GaAl3N4 [Cm], biaxial ε_∥ = -1%, (001) plane; PW91; calculated band gap: 3.60 eV [expt.: GaAl3N4 (alloy, P63mc): band gap = 5.2 eV (film, doped, 295 K, photoluminescence)]
SnSSe [P3m1], P3m1 order with 40% unlike pairs; rev-vdW-DF2; volume: 24.6 Å³ per atom
CaTl2Si2 [P4mm]; revPBE+D3(BJ) (remark: doubtful); density of states within about 0.2 eV of the Fermi level: 0.251 states/eV per atom
GeBi3SbTe7 [P3m1], +2.4% biaxial strain parallel to (0001), zero out-of-plane strain; HSE06@PBE; calculated smallest direct gap: 0.805 eV
YIn3O6 [R3]; DFT (PBEsol); formation energy: -2.14 eV per atom
MgNi4PbSi2 [P-6m2]; SevenNet-0 (machine-learned potential) (remark: doubtful: it relaxed to a cell whose proportions differ from the given one's by over 8%); formation energy: -0.33 eV per atom
Pb4S2SeTe [Pmmm]; DFT (PBEsol); volume: 28.4 Å³ per atom
B2 CoAl [Pm-3m], +2.25% uniaxial strain along [001], other dimensions held; WC; density of states within about 0.2 eV of the Fermi level: 0.431 states/eV per atom